First-principles data

At the DFT-PBEsol level, Sr2HfRuO6 [I4/m] (+2.4% uniaxial strain along [100], other dimensions held) shows a mean density of states in a window of roughly ±0.2 eV centred on EF of 0.274 states/eV per atom, a degree of spin polarisation around EF of -92.33 %, a largest atomic spin magnetic moment of 1.385 μ_B, an elastic strain energy of 5.674 meV per atom and a σ (uniaxial, tension positive) of 6.268 GPa.
According to DFT (LDA), TiVGe2Si2 [F222] (+0.8% uniaxial deformation along [100]) has a mean density of states in a window of roughly ±0.2 eV centred on EF of 0.373 states/eV per atom.
According to PW91, NbMo3 [Cmmm] has a mean density of states in a window of roughly ±0.2 eV centred on EF of 0.518 states/eV per atom and a mean Fermi velocity ⟨vF⟩ of 6.751 10⁵ m/s.
At the DFT (LDA) level, ScBN2 [P-6m2] (remark: doubtful: it relaxed to a cell whose proportions differ from the given one's by over 8%) shows a mean density of states in a window of roughly ±0.2 eV centred on EF of 0.411 states/eV per atom and a mean Fermi velocity ⟨vF⟩ of 1.846 10⁵ m/s.
At the PW91 level, Mo6CoIr [Pm-3] (+0.75% biaxial strain parallel to (111)) shows a mean density of states in a window of roughly ±0.2 eV centred on EF of 1.257 states/eV per atom, a degree of spin polarisation around EF of -10.79 % and a largest atomic spin magnetic moment of 1.151 μ_B.
At the SCAN level, TaSi3C2Ge2 [Pm] (+1.6% uniaxial deformation along [100]) shows a mean density of states in a window of roughly ±0.2 eV centred on EF of 0.170 states/eV per atom.
According to LAK, ordered W0.6Mo0.4N [Cm] has a mean density of states in a window of roughly ±0.2 eV centred on EF of 0.497 states/eV per atom.
According to DFT-PBEsol, hcp Hf [P63/mmc] has a mean density of states in a window of roughly ±0.2 eV centred on EF of 0.790 states/eV per atom and a mean Fermi velocity ⟨vF⟩ of 3.952 10⁵ m/s.
At the DFT-PBE level, HfTi2 [C2/m] (-2.4% uniaxial deformation along [001]) shows a mean density of states in a window of roughly ±0.2 eV centred on EF of 1.132 states/eV per atom, an elastic strain energy of 4.339 meV per atom and a σ (uniaxial, tension positive) of -2.749 GPa.
According to DFT (LDA), TaTiRu2Co2 [Imm2] has a mean density of states in a window of roughly ±0.2 eV centred on EF of 1.227 states/eV per atom.
At the TPSS level, Ti [Fm-3m] shows a mean density of states in a window of roughly ±0.2 eV centred on EF of 1.680 states/eV per atom and a mean Fermi velocity ⟨vF⟩ of 3.346 10⁵ m/s.
According to r2SCAN+SOC, KYAg8 [C2/m] has a mean density of states in a window of roughly ±0.2 eV centred on EF of 0.301 states/eV per atom.
At the revTPSS level, Li4CdGeO4 [C2/m] shows a mean density of states in a window of roughly ±0.2 eV centred on EF of 0.194 states/eV per atom.
According to SCAN, W2MoSi6 [I4/mmm] has a mean density of states in a window of roughly ±0.2 eV centred on EF of 0.068 states/eV per atom.
According to PBE+SOC, β′-MgAg has a mean density of states in a window of roughly ±0.2 eV centred on EF of 0.285 states/eV per atom and a mean Fermi velocity ⟨vF⟩ of 12.73 10⁵ m/s.
According to DFT-PBEsol, BaCd2S3 [Cmmm] (at 1 GPa) has a mean density of states in a window of roughly ±0.2 eV centred on EF of 0.116 states/eV per atom.
According to r2SCAN+rVV10, ZrTa2NbN4 [Cmmm] (under 3 GPa pressure) has a mean density of states in a window of roughly ±0.2 eV centred on EF of 0.371 states/eV per atom.
At the DFT-PBEsol level, SnGeSi [P-3m1] (-2.25% uniaxial deformation along [11-20]) shows a mean density of states in a window of roughly ±0.2 eV centred on EF of 0.069 states/eV per atom.
According to DFT-PBEsol, CoCuIn2 [P-6m2] (under 6 GPa pressure) has a mean density of states in a window of roughly ±0.2 eV centred on EF of 0.669 states/eV per atom, a degree of spin polarisation around EF of -28.60 % and a largest atomic spin magnetic moment of 0.667 μ_B.
As measured, Sn (Fd-3m) has a C11 of 69 GPa (semiconducting form), a C12 of 33 GPa (inelastic neutron scattering data) and a C44 of 36.2 GPa (inelastic neutron scattering). As measured, Sn (I41/amd) has a shear modulus of 20 GPa and a Young's modulus of 55 GPa (298 K). At the WC level, diamond cubic elemental tin shows a mean density of states in a window of roughly ±0.2 eV centred on EF of 0.064 states/eV per atom, a Hill-averaged shear modulus GH of 21.00 GPa, a VRH-averaged elastic modulus E of 54.00 GPa, a second-order elastic constant C11 of 62.44 GPa, a second-order elastic constant C12 of 31.88 GPa and a second-order elastic constant C44 of 25.98 GPa.
According to DFT-PBE, Sc4IrPtGa2 [R-3m] has a mean density of states in a window of roughly ±0.2 eV centred on EF of 0.483 states/eV per atom.
At the AM05 level, Ni4SiGe3 [Pm] (-1% uniaxial strain along [001]) shows a mean density of states in a window of roughly ±0.2 eV centred on EF of 0.279 states/eV per atom.
At the DFT-PBEsol level, Cu2PdSn [F-43m] (lattice parameters set to Cu2NiSn values) shows a mean density of states in a window of roughly ±0.2 eV centred on EF of 0.284 states/eV per atom and a mean Fermi velocity ⟨vF⟩ of 11.32 10⁵ m/s.
At the MS2 level, MnHgSeTe [P3m1] (remark: not the ground state) shows a mean density of states in a window of roughly ±0.2 eV centred on EF of 0.062 states/eV per atom, a degree of spin polarisation around EF of 58.98 % and a largest atomic spin magnetic moment of 4.370 μ_B.